1. CSi3 (P3m1), (11-20) surface, 5.0 Å film: DFT-PBEsol E$_{vac}$ − E$_F$ 5.18 eV
2. W-Mo compound WMo (Cmmm), (010) surface, slab thickness = 4.4 Å: DFT-PBEsol E$_{vac}$ − E$_F$ 4.55 eV
3. Ti-Cu compound TiCu$_2$ (Cmcm), (001) surface, slab thickness = 6.5 Å: DFT (r2SCAN) E$_{vac}$ − E$_F$ 4.49 eV
4. TiNiGeSi (Pmn2$_1$), (100) surface, slab thickness = 7.7 Å: RPBE E$_{vac}$ − E$_F$ 4.19 eV
5. Pt-Sn compound PtSn$_4$ (Ccce), (001) surface, slab thickness = 13.1 Å: WC E$_{vac}$ − E$_F$ 4.17 eV; vs experimental value: PtSn4 (orthorhombic PtSn4, Ccce): work function 4.7 eV (film, (010) face, photoemission secondary electron cut-off)
6. NiSi, (001) film, about 11 Å thick, with Ti for the outermost Ni: DFT (r2SCAN) E$_{vac}$ − E$_F$ 3.97 eV
7. titanium niobium nitride (TiNb$_2$N$_3$) (Cmcm), (010) surface, slab thickness = 7.6 Å: r²SCAN+SOC E$_{vac}$ − E$_F$ 3.82 eV
8. MoPt, (001) film, about 10 Å thick ({10-10} on the underlying hexagonal axes), with Ag for the outermost Pt: DFT (LDA) E$_{vac}$ − E$_F$ 5.22 eV
9. tungsten telluride (WTe$_2$), 2D sheet: DFT-PBE E$_{vac}$ − E$_F$ 4.34 eV
10. L12 LiAl$_3$, (111) surface, slab thickness = 14.0 Å: DFT (r2SCAN) E$_{vac}$ − E$_F$ 3.91 eV
11. potassium iron arsenide (KFe$_2$As$_2$) (I4/mmm), (101) surface, slab thickness = 3.6 Å: DFT-PBE E$_{vac}$ − E$_F$ 4.25 eV
12. titanium nickel silicide (TiNiSi$_4$) (R$\bar{3}$m), (11$\bar{2}$0) surface, slab thickness = 7.3 Å: DFT (LDA) E$_{vac}$ − E$_F$ 4.70 eV
13. fcc Au, (111) surface, slab thickness = 9.4 Å: DFT-PBE E$_{vac}$ − E$_F$ 5.12 eV; vs experimental value: work function 5.31 eV ((111) face)
14. niobium tungsten silicide (NbWSi$_4$) (P2$_1$/m), (010) surface, slab thickness = 9.1 Å: DFT-PBE E$_{vac}$ − E$_F$ 4.27 eV
15. yttrium aluminum nitride (YAl$_4$N$_5$) (C2/m), (100) surface, slab thickness = 17.4 Å: DFT (LDA) E$_{vac}$ − E$_F$ 5.32 eV
16. MoSTe (R3m), 2D sheet, 2L: rVV10 (remark: doubtful) E$_{vac}$ − E$_F$ 5.88 eV
17. lead sulfide (PbS), (001)-cut slab, around 15 angstroms thick, outermost lead swapped out for zinc: DFT (LDA) E$_{vac}$ − E$_F$ 5.65 eV
18. Nb-V compound NbV, (010)-cut slab, ~14 Å thick ({110} of the parent cubic lattice), outermost V replaced by W: DFT-PBE E$_{vac}$ − E$_F$ 4.66 eV
19. Mn-Co-Pt-Ni compound MnCoPtNi, (110)-cut slab, around 8 Å in thickness, indices relative to the ordered structure's axes, outermost Mn exchanged for Fe: DFT-PBEsol E$_{vac}$ − E$_F$ 5.18 eV
20. chromium telluride (CrTe), (10$\bar{1}$0)-cut slab, around 10 angstroms thick, outermost tellurium swapped out for selenium: r²SCAN+rVV10 E$_{vac}$ − E$_F$ 4.68 eV
21. Li-Ag-Pb-Bi compound Li$_4$Ag$_2$PbBi (R3m), (11$\bar{2}$0) surface, slab thickness = 9.4 Å: DFT-PBEsol E$_{vac}$ − E$_F$ 4.00 eV
22. hcp Cu (P63/mmc), (0001) surface, 16.5 Å film: DFT (r2SCAN) (remark: doubtful) E$_{vac}$ − E$_F$ 4.79 eV; vs experimental value: Cu (fcc, Fm-3m): work function 4.6 eV
23. K (Im-3m), (110) surface, 7.5 Å film: DFT-PBE E$_{vac}$ − E$_F$ 2.41 eV; vs experimental value: work function 2.39 eV (single crystal, (110) face)
24. calcium silicide (CaSi$_2$), (11$\bar{2}$0)-cut slab, around 10 angstroms thick, outermost calcium swapped out for strontium: DFT-PBE E$_{vac}$ − E$_F$ 3.45 eV
25. Ca-Li compound CaLi$_2$, (10$\bar{1}$0)-cut slab, around 11 angstroms thick, outermost calcium swapped out for strontium: DFT-PBEsol E$_{vac}$ − E$_F$ 2.59 eV
26. Hf-Pd compound Hf$_2$Pd, (100)-cut slab, around 8 angstroms thick, outermost palladium swapped out for gold: DFT-PBEsol E$_{vac}$ − E$_F$ 3.64 eV
27. rock-salt ZnO (Fm$\bar{3}$m), (110) surface, slab thickness = 10.6 Å: PBEsol+D3(BJ) E$_{vac}$ − E$_F$ 5.15 eV; vs experimental value: ZnO (P63mc): work function 4.6 eV (catalyst support, n-type)
28. FeB-type TiSi (Pnma), (010) surface, 9.1 Å film: DFT-PBEsol E$_{vac}$ − E$_F$ 3.97 eV
29. ThCr2Si2-type BaRh$_2$As$_2$ (I4/mmm), (101) surface, slab thickness = 11.5 Å: DFT (r2SCAN) E$_{vac}$ − E$_F$ 4.06 eV
30. rhenium tungsten sulfide (ReWS$_4$), 2D sheet: DFT (r2SCAN) E$_{vac}$ − E$_F$ 4.36 eV
31. Mn2SbPSe6 (R3), sheet, 2 layers: rVV10 (remark: doubtful) E$_{vac}$ − E$_F$ 4.99 eV
32. PdNiGeSi (Pmm2), (110) surface, slab thickness = 4.6 Å: DFT-PBE E$_{vac}$ − E$_F$ 4.57 eV